DFT results

With r²SCAN+rVV10, we obtain for Rb2Gd2Sb2Se9 (space group C2/m) a ρ of 5.51 g cm⁻³, a signed distance to the hull of all other phases (positive above) of -14 meV atom⁻¹ and an energy of cohesion of 3.87 eV atom⁻¹.
With DFT (r2SCAN), we obtain for Pr<sub>3</sub>BiO<sub>4</sub>Br<sub>4</sub> (space group Pmm2) a ΔH<sub>f</sub> of -2.69 eV atom⁻¹.
With DFT (r2SCAN), we obtain for CaRhIn (space group Pnma) a shear elastic modulus of 25 GPa and a tensile modulus of 68 GPa.
With r²SCAN+rVV10, we obtain for ordered ZnSe<sub>0.75</sub>S<sub>0.25</sub> (space group I-42m) a surface energy weighted by Wulff facet area fractions of 0.58 J/m², an area fraction of the dominant facet family in the Wulff shape of 67 %, a degree of flatness of the equilibrium particle shape of 1.01, an elongation of the equilibrium morphology of 1, a degree of sphericity of the equilibrium crystal habit of 0.906 and a 5 nm particle formation energy of -0.754 eV atom⁻¹.
Calculations on Cd on Si's site in 4H-SiC (space group P63mc) with r²SCAN, against HSE06's band edges yield an energy of the defect's acceptor level (E<sub>VBM</sub> = 0) of 1.19 eV and a depth ΔE of the deepest defect level from the closer of E<sub>c</sub> and E<sub>v</sub> of 1.50 eV.
Calculations on LaO(O<sub>2</sub>) (space group Cmcm) with hybrid DFT (HSE06) yield a calculated E<sub>g</sub> (direct) of 1.46 eV.
With r²SCAN+rVV10, we obtain for NaSn2Te3 (space group C2/m) a shear elastic modulus of 17 GPa and a tensile modulus of 46 GPa.
With DFT (r2SCAN), we obtain for ThBC (space group P4<sub>1</sub>22) an elongation of the equilibrium morphology of 1.37, a degree of flatness of the equilibrium particle shape of 1, an area fraction of the dominant facet family in the Wulff shape of 45 %, a surface energy weighted by Wulff facet area fractions of 1.35 J/m², a 5 nm particle formation energy of -0.399 eV atom⁻¹ and a degree of sphericity of the equilibrium crystal habit of 0.85.
Calculations on K<sub>2</sub>AgNbS<sub>4</sub> (space group Fddd) with DFT (r2SCAN) yield an atomic volume of 28.0 Å3/atom. Measurements on it find a volume of 27.62 Å³/atom (diffraction).
Calculations on Ba<sub>2</sub>SnO<sub>4</sub> (space group P4/mmm) with hybrid DFT (HSE06) yield a calculated VBM–CBM gap of 3.16 eV.
With DFT (r2SCAN), we obtain for AgZn<sub>16</sub>Si<sub>15</sub>O<sub>48</sub> (space group P1) an atomic volume of 11.1 Å3/atom.
Calculations on 2H Cu<sub>3</sub>Al martensite with the RPA on formation and cohesion (on r²SCAN's orbitals) yield an ACFDT-RPA formation energy of -0.18 eV atom⁻¹ and a RPA cohesive energy of 3.42 eV atom⁻¹. When Cu3Al (phase not stated) is measured, the formation enthalpy is -16.8 kcal/mol (298 K).
With DFT (r2SCAN), we obtain for a neutral O vacancy in RaGe4O9 (space group P321) (O-rich) an E<sub>form</sub> of 3.73 eV.
Calculations on Heusler LiNi2Ge (space group Fm-3m) with DFT (r2SCAN) yield a shear elastic modulus of 46 GPa and a tensile modulus of 124 GPa.
With DFT (r2SCAN), we obtain for Zr<sub>3</sub>C<sub>2</sub> (space group P-3m1) a largest atomic magnetic moment of 0.07 μ_B, a saturation magnetization of 0.00 T, an absolute DOS spin polarization at E<sub>F</sub> of 0.00 % and an energy advantage of parallel spin alignment over the best alternative arrangement of -6.1 meV per magnetic atom.
Calculations on olivine-type LiScGeO<sub>4</sub> with r²SCAN+rVV10 yield a ΔH<sub>f</sub> of -2.73 eV atom⁻¹.
With r²SCAN+rVV10, we obtain for a neutral Se vacancy in Cs2HfSe3 (space group Cmcm) a net moment change per monovacancy (ΔM<sub>vac</sub>) of 0.00 μ_B.
With r²SCAN+U, we obtain for ScMo<sub>7</sub>(P<sub>2</sub>O<sub>7</sub>)<sub>8</sub> (space group P-1) (remark: the magnetic order is undecided) a largest atomic magnetic moment of 1.16 μ_B, a saturation magnetization of 0.14 T and an energy advantage of parallel spin alignment over the best alternative arrangement of 0.0 meV per magnetic atom.
Calculations on LaAs2P3 (space group P21/m) with the study of doping limits (r²SCAN, against HSE06's band edges) yield an n-type doping limit below the CBM of -0.46 eV, a p-type pinning level E<sub>pin</sub> − E<sub>VBM</sub> of -1.14 eV and a minimum of the electron and hole doping limits of -1.14 eV.
With DFT (r2SCAN), we obtain for Ag<sub>16</sub>Mg<sub>7</sub>Ga<sub>8</sub>SnF<sub>56</sub> (space group C2/m) a ΔH<sub>f</sub> of -2.50 eV atom⁻¹.
Calculations on BaAu<sub>2</sub>O<sub>4</sub> (space group I4<sub>1</sub>/a) with DFT (r2SCAN) yield a bulk modulus of 104 GPa.
With DFT (r2SCAN), we obtain for a (110)-oriented surface of Mg<sub>2</sub>TiO<sub>4</sub> (space group P4<sub>1</sub>22) a specific surface energy of 1.24 J/m².
With DFT (r2SCAN), we obtain for Ni<sub>i</sub> in SrGa<sub>4</sub>O<sub>7</sub> (space group C2/c) a Ni–host binding energy for a single guest atom of -2.50 eV, a relaxation volume of one Ni interstitial of 3.3 Å3 and a ΔM<sub>tot</sub> of the cell on adding one Ni atom of 0.00 μ_B.
With hybrid DFT (HSE06), we obtain for Cu<sub>16</sub>HgCd<sub>7</sub>Si<sub>8</sub>S<sub>32</sub> (space group Cm) an atomic volume of 19.5 Å3/atom.